Computed values

Calculations on Hf (Im-3m, #229) with r²SCAN yield an atomic volume of 22.2 A^3/atom. When Hf (P63/mmc) is measured, the volume is 22.35 Å³/atom (diffraction).
With GGA-PBEsol, we obtain for NaNCO (R3m, #160) (at a pressure of 2 GPa) a lowest zone-center optical phonon frequency (negative if imaginary) of 136.9 1/cm.